First-principles data

Q: What does rev-vdW-DF2 give for B2NAs (P3m1)?
A: The formation energy per atom is 0.27 eV atom⁻¹.

Q: What does PBE+U give for Li3Zn4VO8 (C2/m)?
A: The magnetization M is 0.00 μ_B/atom.

Q: What does PBE+D3(BJ) give for SnSSe (P-3m1)?
A: The density of states at the Fermi level is 0.441 states/eV per atom.

Task: estimate the GLLB-SC result for a freestanding sheet of ordered InTe0.5Se0.375S0.125 (both in-plane lattice constants changed by +3%).
Answer: conduction-band effective mass 0.21 m0

Task: estimate the RPBE result for CoCuIn (P3m1).
Answer: average DOS within approximately ±0.2 eV of the Fermi level 0.732 states/eV per atom

Q: What does PBEsol give for InGaO3 (Cm) (+0.8% uniaxial strain parallel to [001])?
A: The average volume per atom is 12.0 Å3/atom.
When unstrained InGaO3 (P63/mmc) is measured, the volume is 11.42 Å³/atom (diffraction).

Q: What does PBEsol give for iridium monosilicide (IrSi) (P213) (using the CoSi cell parameters)?
A: The average DOS within approximately ±0.2 eV of the Fermi level is 0.062 states/eV per atom.

Task: estimate the LDA result for Co3Ag3Sn2 (R3m).
Answer: average DOS within approximately ±0.2 eV of the Fermi level 0.992 states/eV per atom, spin polarization near the Fermi level -56.13 % and largest on-site spin moment 1.473 Bohr magnetons